When AlNbN2Br2 [Pm] is calculated with PBE0@PBE, the calculated Eg (direct) is 3.982 eV.
We ran WC on stishovite (SiO2) [P4_2/mnm] and found that its calculated Eg (direct) is 5.319 eV. In the lab, SiO2 (P42/mnm) shows an optical gap of 8.75 eV (single crystal, 290 K, optical absorption threshold).
We ran r2SCAN+D3(BJ) on CdZnTe2 [P3m1] and found that its calculated Eg (direct) is 1.352 eV.
We ran HSE06@PBE on rock-salt PbTe [Fm-3m] (-1% strain applied along the [001] axis) and found that its calculated Eg (direct) is 1.116 eV. In the lab, unstrained PbTe (rocksalt, Fm-3m) shows a smallest direct gap of 0.32 eV (300 K, direct).
When CdInGaO4 [R3m] is calculated with r²SCAN, the calculated Eg (direct) is 1.184 eV.
We ran GW (G₀W₀@PBE) on MgTiO3 [Pm-3m] and found that its calculated Eg (direct) is 3.100 eV. In experiments on MgTiO3 (R-3), the band gap is 3.7 eV (298 K).
When Na2MoO4 [Cmcm] (keeping the Na2CrO4 lattice) is calculated with B3LYP, the calculated Eg (direct) is 6.143 eV. As measured, unstrained Na2MoO4 (Fd-3m) has an optical gap of 4.57 eV (absorption edge from [F(R)hv]^2 plot, UV-Vis diffuse reflectance).
We ran GGA-PBE on HfZr3S8 [P1] (-0.8% strain applied along the [100] axis) and found that its calculated Eg (direct) is 1.052 eV.
We ran HSE06 on In2Ga2P3As [R3m] (+3% biaxial strain in the (0001) plane) and found that its calculated Eg (direct) is 0.816 eV.
We ran r²SCAN on a sheet of HfSSe and found that its calculated Eg (direct) is 1.296 eV.
When Cs2ClBr [P4/mmm] is calculated with r²SCAN, the calculated Eg (direct) is 5.182 eV.
When RbKAl2H8 [Cmmm] is calculated with GGA-PBEsol, the calculated Eg (direct) is 2.333 eV.